Within revTPSS, BaScIrO6 in P312 is found to have a net spin moment of 0.22 Bohr magnetons per atom. Within BEEF-vdW, PbHgSrBa in F-43m, cubic is found to have a shear modulus (VRH average) of 17.20 GPa, an isotropic Young's modulus in the Voigt–Reuss–Hill (VRH) scheme of 41.70 GPa, a C11 of 46.90 GPa, a C12 of 12.80 GPa, a C44 of 17.29 GPa and a ν_H of 0.212. C4F6 in R-3m was studied in r2SCAN+D3(BJ) (remark: doubtful), where its m_e* equals 8.45 m_e. AlHgN3O6 in R3, rhombohedral was studied in HSE06, where its V/N equals 22.2 A^3/atom. TiAl3-type Pt3V was studied in PBEsol+DMFT, where its largest persistent d-electron local moment in the paramagnet equals 0.654 Bohr magnetons, its largest instantaneous d-shell moment m_inst equals 1.975 Bohr magnetons and its mass enhancement factor equals 1.402. Within PBEsol, PbSnO3 in P4/mbm is found to have a lowest photon energy hν with α ≥ 10 μm⁻¹ of 2.796 eV, a R(589 nm) of 22.34 %, a RI at 589 nm of 2.793, an extinction coefficient at 589 nm of 0.000, a RI at 193 nm of 2.261 and an extinction coefficient at 193 nm of 1.712. Within PBEsol, SrPdGe3 in I4mm is found to have a computed E_gap of 0.00 eV. As measured, it has a band gap of 0 eV (BaNiSn3 type, a metal, no gap). Cu2CsP in I4_1/amd, tetragonal was studied in WC, where its m_e* equals 0.37 m_e. Within PET-OMat-S (machine-learned potential), PtPdLa2Ge2N2 in P-4m2, tetragonal (under uniaxial strain of -1.6% in the [110] direction) is found to have a V/N of 17.7 A^3/atom. Within r2SCAN, Y2SnC in P63/mmc (-3.6% uniaxial strain along [11-20]) is found to have a near-Fermi-level density of states (DOS, window half-width ≈ 0.2 eV) of 0.343 states/eV per atom, an E_strain of 13.95 meV per atom and a σ (uniaxial, tension positive) of -5.495 GPa. Within r2SCAN, PbHgCu2SeTe3 in Cm, monoclinic (fixed Cu2HgGeSeTe3 cell) is found to have a mean nearest-neighbour distance of 2.489 Å and an average nearest-neighbor distance at the 4-coordinate Pb site of 2.801 Å. AlAu in P2_1/m, monoclinic (under uniaxial strain of +1.5% in the [001] direction) was studied in LDA, where its near-Fermi-level density of states (DOS, window half-width ≈ 0.2 eV) equals 0.243 states/eV per atom. Ga3PAs2 in I-4m2, tetragonal was studied in GW (G₀W₀@r2SCAN), where its computed E_gap equals 1.97 eV. FeSn in C2/m (spins alternating (010) planes) was studied in r2SCAN, where its near-Fermi-level density of states (DOS, window half-width ≈ 0.4 eV) equals 0.522 states/eV per atom and its largest atomic spin magnetic moment equals 2.466 Bohr magnetons. When FeSn (hexagonal kagome (CoSn type), P6/mmm) is measured, the ordered moment is 1.85 μB (for Fe, 100 K). Within r2SCAN+SOC, Sn4Mo3ReW4 in Amm2, orthorhombic (ε_biax = +1.5% in the (100) plane) is found to have a near-Fermi-level density of states (DOS, window half-width ≈ 0.4 eV) of 0.405 states/eV per atom. Within HSEsol, CdSbO2F in P2_1/m, monoclinic (under uniaxial strain of -2% in the [010] direction) is found to have a computed E_gap of 3.00 eV. wurtzite MgTe in P63mc was studied in r2SCAN+rVV10, where its directionally averaged hole effective mass (harmonic mean) equals 0.500 m_e. Within PBEsol+D3(BJ), ZnCsP in P-6m2, hexagonal (under uniaxial strain of -0.8% in the [1-100] direction) is found to have a V/N of 26.0 A^3/atom. Within optB88-vdW, TaTiVGe3 in Imm2, orthorhombic (10 GPa) is found to have a computed E_gap of 0.00 eV. Mg4Te2I3Br in Cm was studied in GW (G₀W₀@r2SCAN), where its computed E_gap equals 2.91 eV. FeKSe2 in C2/c, monoclinic was studied in vdW-DF-C09, where its largest atomic spin magnetic moment equals 2.684 Bohr magnetons. In the lab, it shows an ordered moment of 3 μB (powder, for Fe, neutron diffraction). Within r2SCAN+rVV10, Sn2MoHfSe8 in C2/m, monoclinic (ε_biax = -0.75% in the (010) plane) is found to have a longest Mo bond length in the first coordination shell of 2.605 Å and an ε_⊥ (normal to the (010) plane) of 0.379 %. Within r2SCAN, TlTiSe2 in C2/c is found to have a density ρ of 5.662 g/cm^3, a mean nearest-neighbour distance of 2.681 Å, a lattice parameter a of 7.901 Å, a unit-cell parameter b of 11.25 Å, a c-axis lattice parameter of 6.181 Å and an angle β between the conventional lattice vectors a and c of 118.9 degrees. Within MACE-MPA-0 (machine-learned potential), Co6RhAg3 in P3m1, trigonal is found to have a minimum optical phonon frequency ω_min at the Γ point (imaginary modes negative) of 28.98 cm-1. Within PBEsol, NiPtFeMn in Pmmm, orthorhombic (4.5 GPa) is found to have a V/N of 12.1 A^3/atom. Within PBEsol, Al2Mo5C2N in R-3m, rhombohedral (fixed Ti5Al2C2N cell) is found to have a near-Fermi-level density of states (DOS, window half-width ≈ 0.2 eV) of 0.744 states/eV per atom. Within PET-MAD-S 1.6 (machine-learned potential), TiZrGe2Se2 in P4mm, tetragonal is found to have a C44 of 65.65 GPa, a ν_H of 0.236, a longitudinal wave velocity of the polycrystalline aggregate of 5.241 km/s, a polycrystalline transverse sound velocity of 3.082 km/s and a Debye characteristic temperature from elastic data of 386.3 K. LaFe4Al8 in I4/mmm (-1.5% biaxial strain in the (001) plane) was studied in SevenNet-l3i5 (machine-learned potential), where its E_strain equals 4.835 meV per atom and its average in-plane stress (σ_xx + σ_yy)/2 (tensile > 0) equals -3.374 GPa. Within rSCAN, Bi4PbCd3Cu4 in P-43m, cubic is found to have a near-Fermi-level density of states (DOS, window half-width ≈ 0.4 eV) of 0.332 states/eV per atom. Within OFR2, TlPtSe in C2/m, monoclinic is found to have a near-Fermi-level density of states (DOS, window half-width ≈ 0.2 eV) of 0.152 states/eV per atom. Within MS2, Sc2Ba2O5 in P4/mmm, tetragonal is found to have a directionally averaged hole effective mass (harmonic mean) of 1.146 m_e. Within r2SCAN, Li3MoO3Br3 in R3 is found to have a V/N of 17.4 A^3/atom.